compound & space group & measured & functional & result \\
\hline
KLi2P & Fm-3m & - & HSE06 & calculated minimum vertical gap between the valence and conduction bands 2.90 eV \\
Hf3TiNi2Si4 & Cm & - & r²SCAN & net spin moment 0.00 μB per atom \\
rhombohedral Ca$_2$BN$_2$Cl & R$\bar{3}$m, no. 166 & Ca2BN2Cl (Pnma): volume = 16.94 Å³/atom (diffraction) & PBEsol & atomic volume 17.2 Å3/atom \\
monoclinic Cs$_5$Rb$_3$Pt$_4$ & Pm, no. 6 & - & HSE06 & calculated band-gap energy 2.36 eV \\